DFT results

Task: estimate the GGA-PBEsol result for Mn2Al2Ge (P-3m1) (remark: without LO-TO splitting).
Answer: highest optical phonon frequency at Γ 388 cm⁻¹

Q: What does PET-MAD-S 1.6 (machine-learned potential) give for ZrHfIr6 (P4/mmm, #123)?
A: The average volume per atom is 15 Å^3/atom.

Q: What does GGA-PBEsol give for CdHOBr (P63mc, #186) ((0001) in-plane biaxial strain of +3%)?
A: The static εr is 11.

Task: estimate the GGA-PBEsol result for MgScB4 (Pmmm) (1 + 1 superlattice).
Answer: E_f -0.5 eV atom⁻¹

Task: estimate the r²SCAN result for MgSnPBi (I212121, #24).
Answer: Hill-averaged shear modulus GH 20.45 GPa, VRH Young's modulus 53.27 GPa, Poisson's ratio (Voigt–Reuss–Hill average) 0.302, longitudinal sound speed in the polycrystalline material 3.709 km s⁻¹ and polycrystalline shear wave velocity 1.975 km s⁻¹

Q: What does PET-OMat-S (machine-learned potential) give for Cu2InAlSe4 (I-4, #82)?
A: The E_f is -0.5 eV atom⁻¹.

Q: What does HSE06+BSE give for GeSiO4 (Cmmm, #65) (at 4 GPa)?
A: The 589 nm refractive index with excitonic contributions included is 1.919.

In experiments on VC (Fm-3m), the density is 5.77 g/cm³ (specific gravity).
Q: What does GGA-PBEsol give for VC (Cmcm, #63)?
A: The crystal density is 6.372 g/cm3, the average nearest-neighbor distance is 2.008 Å, the lattice parameter a is 2.944 Å, the b lattice parameter is 7.525 Å, the length of lattice vector c is 2.963 Å and the average of the 2 shortest interatomic distances from the C site is 1.877 Å.

Task: estimate the PBEsol on HSE06 bands + spin-orbit coupling result for Al4N3P (I-42m, #121).
Answer: electron mobility averaged over all directions at 300 K 1192 cm2/V·s, μe,ab (300 K) 1130 cm2/V·s, c-axis electron mobility at 300 K 1317 cm2/V·s, μh (300 K, directional average) 112.1 cm2/V·s and μh in the basal plane at 300 K 110.8 cm2/V·s

Task: estimate the PET-OMAD-S (machine-learned potential) result for HgAlInSe4 (I-4, #82).
Answer: θD from the mean sound velocity 188.1 K

Measurements on ZnCN2 (I-42d) find a band gap of 4.32 eV (indirect gap).
Q: What does vdW-DF2 give for ZnCN2 (I-42d, #122)?
A: The calculated band gap Eg is 3.1 eV.

Q: What does r²SCAN give for ZrNiSi (C2/m)?
A: The average volume per atom is 15 Å^3/atom.

Q: What does r²SCAN+rVV10 give for PbSnSSe (R-3m) (-2% biaxial strain in the (0001) plane)?
A: The E(ε) − E(0) is 5.463 meV per atom and the avg. in-plane stress (+ = tension) is -1.670 GPa.

Task: estimate the GGA-PBEsol result for Ca2HfZrP4 (P2/m, #10) (in the unit cell of Sr2HfZrP4).
Answer: average nearest-neighbor distance 2.743 Å and average of the 6 shortest interatomic distances from the Ca site 2.938 Å

Q: What does rVV10 give for GaSnSe3 (P-31m) (+1.5% biaxial strain in the (0001) plane, other dimensions held)?
A: The density of states within about 0.2 eV of the Fermi energy is 0.126 states/eV per atom, the E(ε) − E(0) is 4.438 meV per atom and the avg. in-plane stress (+ = tension) is 1.669 GPa.

Q: What does HISS give for SrIrSn (P4/nmm, #129)?
A: The calculated band gap Eg is 0.0 eV.

Q: What does GGA-PBEsol give for SnC (P42/mnm, #136)?
A: The average volume per atom is 17 Å^3/atom.

Task: estimate the HSE06 result for Cd2Al2SiGeN6 (P1, #1).
Answer: crystal density 5.494 g/cm3, average nearest-neighbor distance 1.872 Å, lattice parameter a 5.122 Å, b lattice parameter 5.614 Å, length of lattice vector c 5.616 Å and mean interatomic distance between silicon and its 4 nearest neighbouring atoms 1.757 Å

Task: estimate the GGA-PBEsol result for BaSnO2 (Pmmn, #59).
Answer: E_f -2.0 eV atom⁻¹

Task: estimate the GGA-PBEsol result for tetragonal scheelite BiVO4.
Answer: calculated band gap Eg 2.1 eV

Q: What does HSE06 give for ZrCuSiAs-type LaZnAsO (P4/nmm)?
A: The min. optical phonon freq. at Γ (imag. as negative) is 57.50 cm⁻¹.

Task: estimate the MACE-MPA-0 (machine-learned potential) result for Cu3Ir4Pb2 (P-3m1, #164) (remark: without LO-TO splitting).
Answer: highest optical phonon frequency at Γ 179 cm⁻¹

Task: estimate the HSEsol result for K2SrMgP2 (P-4m2, #115).
Answer: calculated band gap Eg 1.8 eV

Q: What does N12 give for MgHg4Se2Te3 (I-4m2, #119)?
A: The average volume per atom is 33 Å^3/atom.